Calculated properties

| formula | space group | system | experimental value | method | remark | result |
|---|---|---|---|---|---|---|
| eta-AuSn4 | Ccce | +3% uniaxial strain along [100] | - | MVS | - | DOS within ~0.2 eV of E_F 0.398 states/eV per atom |
| RuScBa2O6 | Fm-3m | - | ordered moment 2.04 μB (for Ru, 3 K, neutron powder diffraction) | rev-vdW-DF2+SOC | not the ground state | DOS within ~0.2 eV of E_F 0.298 states/eV per atom; maximum local spin moment 1.667 μB; maximum on-site orbital magnetic moment (absolute value) 0.033 μB |
| Sb3AlN3P | P3m1 | cell parameters taken from In3AlN3P | - | DFT-LDA | - | DOS within ~0.2 eV of E_F 0.361 states/eV per atom |
| AlVSc2N | P4/mmm | - | - | LDA+SOC | - | DOS within ~0.2 eV of E_F 0.688 states/eV per atom; maximum local spin moment 0.585 μB; maximum on-site orbital magnetic moment (absolute value) 0.012 μB |
| SnGe3 | P-4m2 | -0.5% (001) biaxial strain | - | r²SCAN | - | DOS within ~0.2 eV of E_F 0.030 states/eV per atom; elastic strain energy 0.669 meV atom⁻¹; direction-averaged in-plane stress σ_ip (positive for tension) -0.569 GPa |
| GaRu3 | Fm-3m | - | - | r²SCAN-L | - | DOS within ~0.2 eV of E_F 1.030 states/eV per atom; average Fermi velocity 2.275 10⁵ m/s; spin polarization near the Fermi level 6.26 %; maximum local spin moment 1.248 μB |
| Al7AgCa2 | P-4m2 | - | - | rev-vdW-DF2 | - | DOS within ~0.2 eV of E_F 0.200 states/eV per atom |
| AlZnLa | C2/m | cell parameters taken from LaNiAl | - | GGA-PBEsol | doubtful: a control may not isolate what it is meant to, or may not be quite as described | DOS within ~0.2 eV of E_F 0.387 states/eV per atom; unscreened plasma energy averaged over polarisation directions 3.192 eV; ρ × λ (directional average) 25.50 10⁻¹⁶ Ω m² |
| AgY2Cd | P4/mmm | +1.2% (001) biaxial strain | - | mBEEF | - | DOS within ~0.2 eV of E_F 0.688 states/eV per atom; average Fermi velocity 4.167 10⁵ m/s; elastic strain energy 1.781 meV atom⁻¹; direction-averaged in-plane stress σ_ip (positive for tension) 1.138 GPa |
| AlRhRu4Mo2 | R-3m | - | - | r²SCAN | - | DOS within ~0.2 eV of E_F 0.500 states/eV per atom |
| AlNb | P2_13 | - | - | GGA-PBEsol | - | DOS within ~0.2 eV of E_F 0.840 states/eV per atom |
| Sc6In2O | Fm-3m | - | - | r²SCAN | - | DOS within ~0.2 eV of E_F 1.115 states/eV per atom; VRH shear modulus G 42.83 GPa; polycrystalline Young's modulus (Hill) 109.3 GPa; elastic tensor component C11 118.0 GPa; elastic tensor component C12 62.86 GPa; elastic tensor component C44 57.55 GPa |
| InGa4PSb4 | R3m | - | - | optPBE-vdW | - | DOS within ~0.2 eV of E_F 0.076 states/eV per atom |
| AlLi2BaS4 | I222 | cell parameters taken from BaAg2AlS4 | - | vdW-DF-C09 | - | DOS within ~0.2 eV of E_F 0.936 states/eV per atom |
| Ni2ZrTi | Amm2 | - | - | revTPSS | - | DOS within ~0.2 eV of E_F 0.722 states/eV per atom; average Fermi velocity 2.508 10⁵ m/s |
| AuTaTiC | R3m | - | - | GGA-PBEsol | - | DOS within ~0.2 eV of E_F 0.360 states/eV per atom; average Fermi velocity 2.454 10⁵ m/s; VRH shear modulus G 78.23 GPa; polycrystalline Young's modulus (Hill) 207.7 GPa; elastic tensor component C11 318.7 GPa; elastic tensor component C12 122.3 GPa |
| YMn2Sn2 | I4/mmm | on the lattice of YMn2Ge2 | - | r²SCAN | - | DOS within ~0.2 eV of E_F 0.578 states/eV per atom; spin polarization near the Fermi level -30.50 %; maximum local spin moment 3.474 μB |
| PtSi4C4Sn | P3m1 | +0.5% (11-20) biaxial strain | - | HSE12s+SOC | - | DOS within ~0.2 eV of E_F 0.138 states/eV per atom; elastic strain energy 0.846 meV atom⁻¹; direction-averaged in-plane stress σ_ip (positive for tension) 2.042 GPa |
| Ga2ZnMgBa | I-4m2 | uniaxially strained by -1% along [110] | - | r²SCAN+D3(BJ) | - | DOS within ~0.2 eV of E_F 0.413 states/eV per atom; elastic strain energy 0.537 meV atom⁻¹; σ (uniaxial, tension positive) -0.788 GPa |
| GaRh2V | Fm-3m | - | - | rSCAN | - | DOS within ~0.2 eV of E_F 1.029 states/eV per atom; average Fermi velocity 1.879 10⁵ m/s; spin polarization near the Fermi level 85.21 %; maximum local spin moment 1.551 μB |
| AlAgAuY | F-43m | - | - | r²SCAN | - | DOS within ~0.2 eV of E_F 0.356 states/eV per atom; average Fermi velocity 7.239 10⁵ m/s; unscreened plasma energy averaged over polarisation directions 5.143 eV; ρ × λ (directional average) 14.57 10⁻¹⁶ Ω m² |
| inverse perovskite InLu3N | - | - | - | BEEF-vdW | - | DOS within ~0.2 eV of E_F 0.410 states/eV per atom |
| Al3NiPt2 | R3m | +0.5% (11-20) biaxial strain | - | r²SCAN | - | DOS within ~0.2 eV of E_F 0.447 states/eV per atom; elastic strain energy 0.269 meV atom⁻¹; direction-averaged in-plane stress σ_ip (positive for tension) 0.545 GPa |
| Ga2MnV | F-43m | - | - | HISS | doubtful: a missing or small moment may come from starting with too little spin, or none | DOS within ~0.2 eV of E_F 0.136 states/eV per atom |